First-principles data

At the RPA@r2SCAN level, PNO in P-4 shows a heat of formation of -1.1 eV atom⁻¹. Experimentally, PNO (alloy, I-42d) has a formation enthalpy of -371.7 kJ/mol (298 K, high-temperature solution calorimetry in sodium molybdate melt). At the r²SCAN level, Ge3Si7 in R3m (-0.75% biaxial strain in the (0001) plane) shows a volume per atom of 21 A^3/atom. At the DD-RSH-CAM level, SnCl2 in C2/m (-1.2% biaxial strain parallel to (100)) shows a calculated E_g of 3.4 eV. Experimentally, unstrained SnCl2 (Pnma) has a band gap of 3.9 eV (300 K, diffuse reflectance). According to AM05, cubic InN (ε_biax = +1.6% in the (001) plane, all other strains zero) has an elastic strain energy of 6.705 meV/atom and a mean biaxial stress (tension positive) of 4.059 GPa. At the AM05 level, Rb2SiF2Cl4 in C2/m shows an effective mass of electrons of 0.79 m₀. According to GGA-PBEsol, MnFeNi in Imm2 (remark: doubtful) has an a-axis lattice constant of 2.449 Å, a unit-cell edge length b of 3.495 Å, a lattice parameter c of 7.407 Å, a mass per unit volume of 8.879 g cm⁻³ and an average nearest-neighbor distance of 2.449 Å. At the GLLB-SC level, SnSiO4 in Cmmm shows a calculated E_g (direct) of 4.588 eV. According to AM05, HfPtCuSi2 in I-4m2 has a DOS within ~0.2 eV of E_F of 0.244 states/eV per atom.